r2SCAN+U run on SrCoF4 (space group Ama2) finished: abs(CQ) for Co = 103 MHz, highest zero-field quadrupole resonance frequency of the Co nuclei = 22.1 MHz
r2SCAN run on LaCu3Zn2 (space group Cmcm) finished: mean atoms-in-molecules (AIM) charge on La = 1.48 e, mean atoms-in-molecules (AIM) charge on Cu = -0.45 e, mean atoms-in-molecules (AIM) charge on Zn = -0.07 e
r2SCAN+rVV10 run on PbO2 (space group P21/m) finished: mean atomic volume = 16.9 Å^3/atom [lab value: PbO2 (P42/mnm): volume = 13.88 Å³/atom (diffraction)]
r2SCAN+rVV10 run on InGaAl2Br8 (space group P-3m1) finished: number of 5s electrons per indium atom in filled states = 2.0, barycentre of the filled part of the In 5s band referenced to the valence band edge Ev = -1.85 eV, number of 5p electrons per indium atom in filled states = 0.7, number of 4s electrons per gallium atom in filled states = 1.9, barycentre of the filled part of the Ga 4s band referenced to the valence band edge Ev = -3.07 eV, number of 4p electrons per gallium atom in filled states = 0.8
r2SCAN run on Pd2Al5 (space group C2/c) finished: bulk modulus B = 124 GPa
r2SCAN run on Sm3BeCrS7 (space group P63) finished: stiffness coefficient c11 = 110 GPa, stiffness coefficient c12 = 29.6 GPa, stiffness coefficient c13 = 43.3 GPa, stiffness coefficient c33 = 113 GPa, stiffness coefficient c44 = 43.2 GPa
r2SCAN run on Ba2Au4ZnGe3 (space group P-4m2) finished: ħω_p = 4.15 eV, root-mean-square Fermi velocity = 6.08 ×10⁵ m/s, product of resistivity and mean free path = 18.5 ×10⁻¹⁶ Ω m², lowest plasma frequency ωp = 3.16 eV, Drude plasma energy (maximum over directions) = 4.56 eV, electrical resistivity times electron mean free path (ρ·λ) for transport along the best axis = 15.5 ×10⁻¹⁶ Ω m²
r2SCAN+rVV10 run on AuInSi2Te6 (space group C2/c) finished: calculated lowest direct bandgap including spin-orbit interaction = 1.04 eV
r2SCAN run on NbV4W5 (space group P4/mmm) (remark: metallic, and in good metals electrons carry most of the heat) finished: ratio of bulk modulus to shear modulus = 4.09, longitudinal sound velocity = 4.99 km/s, transverse speed of sound = 2.14 km/s, average sound speed v_avg = 2.42 km/s, T_Debye = 293 K, κ_min = 0.85 W/(m·K)
r2SCAN run on Y8SnGe5 (space group I-4) finished: Bader volume averaged over Y sites = 17.3 Å3, Bader volume averaged over Sn sites = 39.9 Å3, Bader volume averaged over Ge sites = 35.5 Å3
r2SCAN+rVV10 run on BaAu2SnBi (space group I-4m2) finished: width of the hyperbolic frequency range = 0.00 eV, interband ε2 averaged over 800–2500 nm = 39
r2SCAN run on Ca2Au3InGa4 (space group P-4m2) finished: ΔHf = -0.57 eV/atom
r2SCAN run on Co2MoGa (space group P4/mmm) finished: bulk modulus B = 173 GPa
r2SCAN+rVV10 run on PtTeSe (space group P3m1) finished: density of electronic states at εF = 0.30 per eV per atom
r2SCAN run on La2Cu3Zn2 (space group Cmcm) finished: Bader volume averaged over La sites = 22.9 Å3, Bader volume averaged over Cu sites = 19.2 Å3, Bader volume averaged over Zn sites = 17.6 Å3
r2SCAN run on Ni3MoTe4 (space group P-43m) finished: real relative permittivity (n² − k²) at 633 nm = 7.0, ε″(633 nm) = 18